| Compound | Symmetry | System | Functional | Remark | Result | expt. |
|---|---|---|---|---|---|---|
| TcSi₇Se₈S₇F | P1 | - | r2SCAN+rVV10 | - | E_f -0.62 eV atom⁻¹ | - |
| SrPb₂In₂O₈ | P2₁/m | - | r²SCAN | - | atomic volume 14.7 Å³/atom | - |
| Y₂Se₃ | Fddd | - | HSE06 | - | computed E_gap 2.15 eV | - |
| ThAl₄C₄ | P-3m1 | - | HSE06 | - | computed E_gap 0.34 eV | - |
| Ag₂BeSnTe₄ | I-42m | start: HSE06 | GW (G0W0@HSE06) | - | computed E_gap 0.48 eV | - |
| BaYAuTe₃ | Cmcm | - | HSE06 with spin-orbit coupling | - | computed E_gap 0.97 eV | - |
| BaCu₂SnS₄ | I222 | - | r²SCAN | - | density ρ 4.35 g/cm3; energy above the convex hull of competing phases 36 meV atom⁻¹; cohesive energy per atom 4.04 eV atom⁻¹ | BaCu2SnS4 (trigonal, P31): density = 4.616 g/cm³ (X-ray density from lattice parameters) |
| Sc₆Ti₂₁C₂₆ | Fm-3m | - | PBEsol | - | atomic volume 10.5 Å³/atom | - |
| RhTaO4 | Pna21 | - | r²SCAN | - | atomic volume 11.0 Å³/atom | - |
| Al₈Sb₂Te₉ | P2₁ | - | r²SCAN | - | atomic volume 31.8 Å³/atom | - |
| CaTa₂O₄ | Pbcm | - | r²SCAN | - | density ρ 8.84 g/cm3; energy above the convex hull of competing phases 54 meV atom⁻¹; cohesive energy per atom 7.05 eV atom⁻¹ | - |
| Lu₃ScAl₈ | R3m | - | r²SCAN | - | average energy of a set of vacancies 1.80 eV | - |
| Ba₂Cd₃O₅ | Immm | - | r²SCAN | - | net magnetization 0.00 μB/atom | - |
| MgF₂ | P2/m | - | r2SCAN+rVV10 | - | bulk modulus B0 54 GPa | MgF2 (P42/mnm): bulk modulus = 101.9 GPa (298 K, ultrasonic pulse superposition) |
| gamma-Nb₄N₃ | I4/mmm | - | r²SCAN | - | bulk modulus B0 301 GPa | - |
| MgGaCrO₄ | Imma | (211) facet | r²SCAN | - | surface formation energy 1.74 J/m^2 | - |
| Ta3Sb5O16 | P1 | - | r²SCAN | - | density ρ 7.07 g/cm3; energy above the convex hull of competing phases 55 meV atom⁻¹; cohesive energy per atom 5.52 eV atom⁻¹ | - |
| Fe₅GaAl₂ | I4/mmm | - | r²SCAN | - | density ρ 6.67 g/cm3; cohesive energy per atom 4.28 eV atom⁻¹; density of states at the Fermi level 0.70 per eV per atom | - |
| YHfN₂ | R-3m | (10-14) facet | r²SCAN | on (10−14), N next to Y, H to N | DFT-r2SCAN energy of side-by-side NH₃ dissociation products -0.79 eV | - |
| TiMoCrAl₂C₂ | R3m | - | r²SCAN | - | density ρ 5.23 g/cm3; energy above the convex hull of competing phases 69 meV atom⁻¹; cohesive energy per atom 5.58 eV atom⁻¹; density of states at the Fermi level 0.36 per eV per atom | - |
| HgAsO3I | R-3 | - | HSE06 | - | computed E_gap 1.66 eV | - |
| ScGaS₂ | R-3m | - | r²SCAN | - | density ρ 3.54 g/cm3; cohesive energy per atom 4.60 eV atom⁻¹ | - |
| Ta3W8N18 | Amm2 | (311) surface | r²SCAN | - | surface formation energy 2.35 J/m^2 | - |
| NaLiPt₄Al₈ | R-3m | - | r²SCAN | - | atomic volume 17.3 Å³/atom | - |
| CsTaWN₄ | R-3m | - | HSE06 | - | computed minimum direct energy gap 3.12 eV | - |
| Sc5Ge3 | P63/mcm | - | r²SCAN | - | atomic volume 20.1 Å³/atom | - |
| AuScW₂O₈ | C2/c | - | r²SCAN | - | ΔG(OH* → O*) 1.62 eV; OH adsorption free energy 2.85 eV; unsigned offset of the step free energy ΔG(OH → O) from 1.6 eV 0.02 eV | - |
| Sc3HfC2 | P-3m1 | - | LDA | - | bulk modulus B0 96 GPa | - |
| Cs₂Cu₂HgSeS₂ | Cmcm | - | r2SCAN+rVV10 | - | computed E_gap 0.23 eV | - |
| BiIn3Te2 | I4/mmm | (211) surface | r2SCAN+rVV10 | - | vacuum work function 4.43 eV | - |
| BeAlAsTe | Pca21 | - | HSE06 | - | E_f -0.54 eV atom⁻¹ | - |
| YBi₂ScO₈ | C2/c | - | r²SCAN | - | modulus of rigidity (G) 66 GPa; E 170 GPa | - |